Computed values

Within DFT-PBE, PbCuPF (P4/mmm) (on the lattice of SnCuPF) is found to have an electronic density of states near the Fermi level (within about 0.2 eV) of 0.174 states/eV per atom and an average Fermi velocity of 11.21 10⁵ m/s.

NbCrN2 (P4/mmm) (-1.5% axial strain in the [100] direction) was studied in DFT-PBEsol, where its computed electronic band gap equals 0.00 eV.

Within rev-vdW-DF2, KScCd2F8 (Cm) is found to have a computed electronic band gap of 3.50 eV.

MoGeSi (I4mm) (under uniaxial strain of +4.5% in the [110] direction, other dimensions fixed) was studied in DFT (LDA), where its average Fermi velocity equals 3.850 10⁵ m/s.

LiAgH3 (R3c) was studied in PET-MAD-S 1.6 (machine-learned potential) (remark: without LO-TO splitting), where its highest phonon wavenumber at q = 0 (without LO–TO splitting) equals 1405 cm⁻¹.

Ba3ZrTi2O9 (Pmm2) was studied in MACE-MPA-0 (machine-learned potential), where its mean atomic volume equals 14.2 Å^3/atom.

IrCuAl (Pmmm) was studied in MACE-MPA-0 (machine-learned potential), where its lowest zone-center optical phonon frequency (negative if imaginary) equals -108.7 cm⁻¹.

Within revTPSS, ordered Zr0.5Ti0.5O2 (P-4m2) (P = 2 GPa) is found to have a mean atomic volume of 10.5 Å^3/atom.

spinel Lu2CdSe4 (+0.5% isotropic strain within the (110) plane) was studied in HSE06@PBE, where its computed electronic band gap equals 1.45 eV.

Within vdW-DF-cx, AgCu3O2 (R-3m) is found to have a mean atomic volume of 14.1 Å^3/atom.

Fe3Co3Ga2C (P4mm) (+1% biaxial strain in the (001) plane, other dimensions held) was studied in DFT-PBEsol, where its net magnetic moment μ equals 0.81 μB per atom.

Within DFT-PBE, LiPdGa2 (Fm-3m) is found to have a mean atomic volume of 14.8 Å^3/atom. In experiments on it, the volume is 13.87 Å³/atom (diffraction).